First-principles data

* 2H-WSe2 (P63/mmc), +3% biaxial strain in the (0001) plane: rVV10 volume per atom 22.5 Å3/atom; vs measured: unstrained WSe2 (P63/mmc): volume 20.15 Å³/atom (diffraction)
* AlO₃Sc (Pmn2₁): PBEsol (remark: doubtful) harmonic average of the effective mass of holes over crystal directions 2.433 m0
* KScO2 (P63/mmc), on the lattice of KLuO2: r2SCAN frequency of the lowest Γ-point optical mode (negative values denote imaginary frequencies) 60.91 1/cm, mean electronic dielectric constant ε∞ 3.601, long-wavelength refractive index n∞ averaged over polarisation directions 1.897, ne − no -0.200
* BaO₄SrZn₂ (Pmn2₁): vdW-DF-cx harmonic average of the effective mass of holes over crystal directions 1.220 m0
* KLiTe₂Zn (P3m1): r2SCAN (remark: without LO-TO splitting) ω_max(Γ) 335 1/cm
* CNbS₂Ta (C2/m): BEEF-vdW electronic density of states near the Fermi level (within about 0.2 eV) 0.286 states/eV per atom
* Au₂Ca₂PSb (P3m1): r2SCAN (remark: without LO-TO splitting) ω_max(Γ) 200 1/cm
* body-centered cubic Ta, uniaxial [001] strain of +2%: r2SCAN volume per atom 18.1 Å3/atom; vs measured: unstrained Ta (Im-3m): volume 18.01 Å³/atom (diffraction)
* Ba₂CuIr (R3m), external pressure of 0.5 GPa: PBEsol volume per atom 32.6 Å3/atom
* Hg2Be3S5 (R3m): r2SCAN volume per atom 18.5 Å3/atom
* AuBi₃Co (P2₁/m), -1% (001) biaxial strain: TM electronic density of states near the Fermi level (within about 0.2 eV) 0.579 states/eV per atom
* AuSbSr₂ (Amm2): PBEsol elastic-constant Debye temperature TD 186.9 K
* C₂HfNb (R-3m): PBEsol resistivity ρ at 300 K 18.0 micro-ohm cm
* PdNiSi2 (Pmc21): r2SCAN-L volume per atom 13.5 Å3/atom
* Sr2AlO3H (I4mm): HSE06 computed energy band gap 5.25 eV
* Pb3SeTe2 (Immm), -1% biaxial strain in the (001) plane: PBEsol E_strain 1.856 meV atom⁻¹, mean in-plane stress (negative in compression) -0.953 GPa